{"formula": "rock-salt ScP", "experiment": "volume = 18.74 Å³/atom (diffraction)", "xc": "PBE", "volume per atom [Å3/atom]": 18.8}
{"formula": "rock-salt CsBr", "sg": "Fm-3m", "experiment": "CsBr (CsCl structure, Pm-3m): bulk modulus = 15.93 GPa (298 K, from single-crystal elastic constants)", "xc": "PBEsol", "compression modulus [GPa]": 13}
{"formula": "CsCl-type RuZr", "case": "biaxial ε∥ = +1.5%, (001) plane", "experiment": "unstrained RuZr (Pm-3m): volume = 17.16 Å³/atom (diffraction)", "xc": "PBEsol", "volume per atom [Å3/atom]": 17.2}
{"formula": "B1 CaSe", "case": "at 6 gigapascals", "xc": "PBEsol", "volume per atom [Å3/atom]": 22.9}
{"formula": "LaTe", "sg": "P63/mmc", "xc": "LDA", "mean density of states in a window of roughly ±0.2 eV centred on EF [states/eV per atom]": 0.734}
{"formula": "Si", "case": "at 8 gigapascals", "experiment": "Si (Fd-3m) at ambient pressure: density = 2.35 g/cm³ (Li-drifted detector material); Si (diamond, Fd-3m) at ambient pressure: a = 5.43 Å (300 K)", "xc": "PBEsol", "a [Å]": 5.301, "calculated density [g cm⁻³]": 2.504, "average nearest-neighbor distance ⟨dNN⟩ [Å]": 2.296, "smallest first-neighbour distance of silicon [Å]": 2.296, "longest Si–neighbour distance in the first coordination sphere [Å]": 2.296, "(V − V0)/V0 [%]": -7.046}
{"formula": "NbTa2CN2", "sg": "Amm2", "xc": "PET-OMat-S (machine-learned potential)", "remark": "without LO-TO splitting", "highest-frequency Γ mode without LO–TO splitting [cm^-1]": 740}
{"formula": "TiP-type ZrAs", "xc": "WC", "mean density of states in a window of roughly ±0.2 eV centred on EF [states/eV per atom]": 0.305}